Q: What does r2SCAN give for RbAgZnS2 (C2/c) (remark: without LO-TO splitting)?
A: The ω$_{max}$(Γ) is 332 cm-1.

Q: What does PET-OMat-S (machine-learned potential) give for tetragonal Al$_5$CoTi (No. 123) (remark: without LO-TO splitting)?
A: The ω$_{max}$(Γ) is 368 cm-1.

Measurements on unstrained GaN (F-43m) find a highest zone-centre phonon of 552 cm⁻¹.
Q: What does HSE06 give for rock-salt gallium mononitride (+4.5% biaxial strain in the (110) plane) (remark: without LO-TO splitting)?
A: The ω$_{max}$(Γ) is 213 cm-1.

Task: estimate the HSE06 result for PtNiGeSi (Pmm2) (at 2.5 GPa) (remark: without LO-TO splitting).
Answer: ω$_{max}$(Γ) 409 cm-1

Q: What does PBEsol give for Ga4BSb5 (I-4) (remark: without LO-TO splitting)?
A: The ω$_{max}$(Γ) is 515 cm-1.

Task: estimate the r2SCAN result for tetragonal Ga$_2$Ni$_3$W (No. 123) (remark: without LO-TO splitting).
Answer: ω$_{max}$(Γ) 238 cm-1

In the lab, In2O3 (Ia-3) shows a highest zone-centre phonon of 636 cm⁻¹ (at 10 K, by Raman spectroscopy, on a single crystal).
Q: What does r2SCAN give for rhombohedral diindium trioxide (In$_2$O$_3$) (No. 148) (+0.75% shear strain between [11-20] and [1-100]) (remark: without LO-TO splitting)?
A: The ω$_{max}$(Γ) is 611 cm-1.

Q: What does MACE-MPA-0 (machine-learned potential) give for KRhSe2 (R-3m) (remark: without LO-TO splitting)?
A: The ω$_{max}$(Γ) is 207 cm-1.

Task: estimate the r2SCAN result for brownmillerite Sr2In2O5 (Ima2) (remark: without LO-TO splitting).
Answer: ω$_{max}$(Γ) 688 cm-1

Q: What does PBEsol give for monoclinic Ti$_4$S$_3$O$_3$ (No. 5) (remark: without LO-TO splitting)?
A: The ω$_{max}$(Γ) is 534 cm-1.

Q: What does LDA give for tetragonal Sn$_2$CaSb (No. 123) (remark: without LO-TO splitting)?
A: The ω$_{max}$(Γ) is 184 cm-1.

Task: estimate the PBEsol result for tetragonal AuNiSr$_2$N (No. 123) (remark: without LO-TO splitting).
Answer: ω$_{max}$(Γ) 775 cm-1

Task: estimate the PBEsol result for tetragonal Zn$_2$Ru$_4$TiGe (No. 123) (remark: without LO-TO splitting).
Answer: ω$_{max}$(Γ) 269 cm-1

Task: estimate the r2SCAN result for orthorhombic strontium hafnium oxide (SrHfO$_3$) (No. 63) (+1% biaxial strain in the (001) plane) (remark: without LO-TO splitting).
Answer: ω$_{max}$(Γ) 815 cm-1

Task: estimate the r2SCAN result for tetragonal SrCd$_4$O$_5$ (No. 87) (remark: without LO-TO splitting).
Answer: ω$_{max}$(Γ) 437 cm-1

Q: What does PBEsol give for In4P3Sb (I-42m) (remark: without LO-TO splitting)?
A: The ω$_{max}$(Γ) is 318 cm-1.

Task: estimate the MACE-MPA-0 (machine-learned potential) result for rhombohedral Cd$_2$YSbO$_6$ (No. 146) (+2.25% shear strain between [0001] and [11-20]) (remark: without LO-TO splitting).
Answer: ω$_{max}$(Γ) 670 cm-1

Task: estimate the HSE06 result for cubic Cu$_7$Pd (No. 225) (remark: without LO-TO splitting).
Answer: ω$_{max}$(Γ) 251 cm-1

Task: estimate the SevenNet-0 (machine-learned potential) result for BaRh2GaAs (I4mm) (-0.5% biaxial strain in the (100) plane) (remark: without LO-TO splitting).
Answer: ω$_{max}$(Γ) 225 cm-1

Task: estimate the PBEsol result for Ga4CN2O (I-42m) (on the lattice of Al4CN2O) (remark: without LO-TO splitting).
Answer: ω$_{max}$(Γ) 839 cm-1

Task: estimate the MACE-MPA-0 (machine-learned potential) result for CsRbThSrS4 (P2/m) (remark: without LO-TO splitting).
Answer: ω$_{max}$(Γ) 271 cm-1

Task: estimate the PBEsol result for rutile-type calcium dichloride (remark: without LO-TO splitting).
Answer: ω$_{max}$(Γ) 249 cm-1

Task: estimate the HSE06 result for cubic YSr$_3$O (No. 221) (remark: without LO-TO splitting).
Answer: ω$_{max}$(Γ) 175 cm-1

Q: What does r2SCAN give for tetragonal Cd$_2$GeSiP$_4$ (No. 82) (remark: without LO-TO splitting)?
A: The ω$_{max}$(Γ) is 462 cm-1.